Computed values

Compound	Symmetry	System	Functional	Atomic volume [Å³/atom]	lab value
S3 Se1 W2	P3̄m1, #164	P-3m1 order with 5% unlike pairs	r2SCAN+D3(BJ)	18.6	-
In1 Sn1	P6₃/mmc, #194	-	DFT (PBE)	30.1	-
tetragonal WO₃	P4/ncc, #130	-	DFT (PBE)	14.2	volume 13.74 Å³/atom (diffraction)
nickeline (NiAs)	P6₃/mmc, #194	-	DFT (LDA)	13.5	volume 14.07 Å³/atom (diffraction)
Ag1 Gd1 O1 Se1	I4₁md, #109	-	SevenNet-0 (machine-learned potential)	19.7	-
D022 VAl₃	-	-	RPBE	15.1	-
O4 Si1 Sn1	R3̄m, #166	at 2 GPa	rigid-ion Morse (force field)	22.1	-
Hf1 O4 Sn1	P4̄m2, #115	-	DFT (PBE)	11.6	-
Au1 Cu2 In1	F4̄3m, #216	at 16 GPa	SevenNet-l3i5 (machine-learned potential)	14.4	-
B20 NiSi	P2₁3, #198	-	DFT (PBEsol)	11.2	NiSi (Pnma): volume 12.15 Å³/atom (diffraction)
Cs2 Cu1 I6 In1	Fm3̄m, #225	at 4 GPa	DFT (r2SCAN)	35.1	-
Nb1 Si2 Ta1	Amm2, #38	-	DFT (PBE)	16.1	-